Simulation summary

Compound, Space group, System, Method, Remark, Result, experiment
La₂O₆TiZn, R3̄, -, r2SCAN, -, cell volume per atom 12.3 Å³ per atom, La2O6TiZn (P21/c): volume 12.33 Å³/atom (diffraction)
CoPtSi4, P4/mmm, at 3 GPa, r2SCAN, -, cell volume per atom 13.9 Å³ per atom, -
MnTe₄Ti, P3̄m1, -, r²SCAN+rVV10, without LO-TO splitting, highest phonon wavenumber at q = 0 (without LO–TO splitting) 271 cm-1, -
HgSe, Cmc21, -, M08-SO, -, calculated band-gap energy 0.94 eV, HgSe (F-43m): band gap 0.0 eV (zero-gap material)
BiCaFeHfO₆, R3, -, WC, not the ground state, formation energy from the elements -2.44 eV/atom, -
AlB2-type TiB2, P6/mmm, -, MS1, -, density of states within about 0.2 eV of the Fermi energy 0.137 states/eV per atom, -
β-HNb, -, -, HSE06, doubtful: it includes the strain energy of another functional's geometry, formation energy from the elements -0.33 eV/atom, -
B₆HfZr₂, P6/mmm, -, PBEsol, -, density of states within about 0.2 eV of the Fermi energy 0.098 states/eV per atom; Hill shear modulus 249.0 GPa; VRH-averaged elastic modulus E 563.0 GPa; C11 601.0 GPa; C12 60.38 GPa; C13 127.5 GPa, -
MoTa₄Ti, C2/m, -, PBEsol, -, cell volume per atom 17.0 Å³ per atom, -
Cu₂S₂SnTe₂Zn, Fmm2, pressure: 4 GPa, PET-OMat-S (machine-learned potential), without LO-TO splitting, highest phonon wavenumber at q = 0 (without LO–TO splitting) 294 cm-1, -
Ge4Se3S, Pm, -, r²SCAN-L, -, calculated band-gap energy 1.13 eV, "GeS0.25Se0.75 (alloy, Pnma): band gap 1.27 eV (nanostructure, diffuse reflectance)"
IrPt₁₀Rh, C2/m, +1.5% (001) biaxial strain, PBEsol, without LO-TO splitting, highest phonon wavenumber at q = 0 (without LO–TO splitting) 203 cm-1, -
Si, Ia-3, +1% biaxial strain in the (110) plane, r2SCAN, -, density ρ 2.506 g/cm^3; average nearest-neighbour interatomic distance 2.321 Å; shortest Si–X distance (X in the first shell) 2.320 Å; maximum first-shell Si–neighbour separation r_max 2.412 Å; relative change in the (110) interplanar spacing -0.431 %, "Si (Si-III (gamma), cubic, Ia-3): density 2.559 g/cm³ (metastable, after pressure release)"
In₂SbTe, P4/mmm, -, PBEsol, -, Debye temperature (elastic) 201.3 K, -
Heusler ScPd2In, Fm-3m, on the lattice of TiPd2In, optB88-vdW, -, calculated band-gap energy 0.00 eV, -
CdIn2S4, P-42m, -, LDA, -, cell volume per atom 24.0 Å³ per atom, CdIn2S4 (Fd-3m): volume 22.48 Å³/atom (diffraction)
Mg₂S₄SeZn₃, Imm2, -, PET-OMat-S (machine-learned potential), -, formation energy from the elements -1.02 eV/atom, -
w-AsB, -, pressure: 16 GPa, r2SCAN, -, relative volume change -8.882 %, -
As₂Se₃, P3̄m1, pressure: 2 GPa, r²SCAN+D3(BJ), -, calculated band-gap energy 0.50 eV, "As2Se3 (amorphous) at ambient pressure: optical gap 1.8 eV (300 K, optical absorption)"
AgBiIn₂S₂, I4̄m2, -, MACE-MPA-0 (machine-learned potential), -, C44 20.70 GPa; isotropic Poisson ratio (VRH) 0.381; polycrystalline longitudinal sound velocity 3.297 km/s; transverse wave speed c_T in a polycrystalline solid 1.448 km/s; Debye temperature (elastic) 157.3 K, -
Al₃Fe₄, I4/mmm, +1.5% [001] uniaxial strain, PBEsol, -, lowest zone-centre optic mode frequency (negative when imaginary) 127.6 cm-1, -
HgTe₂Zn, P3m1, -, SevenNet-l3i5+D3(BJ) (machine-learned potential), -, cell volume per atom 31.6 Å³ per atom, -
Cu₂MgSe₂SiTe₂, C2, -, PBEsol, -, cell volume per atom 24.2 Å³ per atom, -
luzonite-type As₄GaIn₃, P4̄3m, -, PBEsol, -, lowest zone-centre optic mode frequency (negative when imaginary) 48.73 cm-1; average κ_L at 300 K 15.20 W m-1 K-1; orientation-averaged phonon thermal conductivity at 300 K for isotopically pure material 15.23 W m-1 K-1, "Ga0.25In0.75As (alloy, F-43m): thermal conductivity 0.08 W/(cm K), or 8 W/(m K) (polycrystal, 300 K)"
Br₅ClInLi₂Rb, P1, pressure: 1 GPa, PBEsol, -, ε(0) 6.7, -
wurtzite CdS, -, -, B3PW91, -, calculated band-gap energy 2.51 eV, "band gap 2.42 eV (wurtzite, at Γ)"
CaPdNiP2, F222, -, BEEF-vdW, -, density of states within about 0.4 eV of the Fermi energy 0.489 states/eV per atom, -
B₆Nb₂Ti, R3̄m, -, SCAN+rVV10, -, cell volume per atom 9.0 Å³ per atom, -
Ag3NbS2TeSe, Cm, -1% biaxial strain in the (001) plane, PBEsol, -, ε(0) 6.8, -
PdTa₂, P4/nmm, -, PET-OMAD-S (machine-learned potential), -, lowest zone-centre optic mode frequency (negative when imaginary) 77.22 cm-1, -
InKO₈W₂, P3̄m1, -, optB88-vdW, doubtful, reciprocal of the direction-averaged inverse hole effective mass 2.820 mₑ, -
CV2, P-3m1, +1% uniaxial strain along [0001], PBEsol, without LO-TO splitting, highest phonon wavenumber at q = 0 (without LO–TO splitting) 700 cm-1, -